DFT results

Task: estimate the rigid-ion Morse (force field) result for ZrO2 (space group P42/nmc) (+0.75% shear strain between [100] and [001]) (remark: doubtful: this method may have relaxed the cell to another structure than the given one).
Answer: energy relative to the unstrained cell 0.215 meV/atom and shear stress 0.839 GPa

Task: estimate the DFT-PBEsol result for Cr$_7$Ga$_3$ (space group C2/m) (remark: doubtful).
Answer: magnetic moment 0.24 μB/atom

Task: estimate the optB88-vdW result for NbTaW$_4$CN$_5$ (space group Pm) (remark: doubtful: it includes the strain energy of another functional's geometry).
Answer: formation energy -0.64 eV/atom

Q: What does DFT-HSE06 give for NpCuTe$_2$ (space group P2$_1$/c)?
A: The largest spin moment on one atom is 3.793 μB.

Q: What does r2SCAN+D3(BJ) give for C$_{12}$H$_{14}$Ru (space group P2$_1$2$_1$2$_1$) (under 4.5 GPa)?
A: The lattice constant a is 5.458 Å, the lattice constant b is 7.435 Å, the lattice constant c is 18.70 Å, the density is 2.269 g/cm³, the mean distance to the nearest neighbour is 1.120 Å and the shortest distance from H to its first shell of neighbours is 1.077 Å.
In the lab, C12H14Ru (P212121) shows a = 5.953, b = 7.958, c = 19.791 Å (100 K, diffraction, on the paper's own axes).

Q: What does mBJ give for MgLa$_2$GeO$_6$ (space group R-3) ((0001) biaxial strain, ε = -2%)?
A: The theoretical smallest direct gap is 4.584 eV.

Task: estimate the DFT-HSE06 result for TiGeO4 (space group I-4) (+1.5% biaxial strain in the (001) plane, other dimensions held) (remark: doubtful).
Answer: electron effective mass 3.75 m_e

Task: estimate the PET-OMat-S (machine-learned potential) result for Sr4SbPBr2 (space group P21/m) (remark: without LO-TO splitting).
Answer: highest zone-center phonon 253 cm-1